Computed values

* Sc₂TaSbN₄ (P6̄m2, #187): PET-MAD-S 1.6 (machine-learned potential) average volume per atom 11.8 Å^3/atom
* In₃Al₂As₂Sb₃ (R3m, #160), -1% equibiaxial strain in (0001): PBE energy difference ΔE with respect to the unstrained lattice 1.922 meV/atom, average of the two in-plane principal stresses (tension taken as positive) -0.991 GPa
* Hg₂ZnTe₃ (C2, #5), -0.5% strain applied along the [100] axis: PBE (remark: doubtful) ⟨ε∞⟩ 13.01, n∞ (orientational average) 3.607
* dihydrogen monoxide (H₂O) (C222₁, #20): rev-vdW-DF2 average volume per atom 8.6 Å^3/atom [experimental value: volume = 8.13 Å³/atom (diffraction)]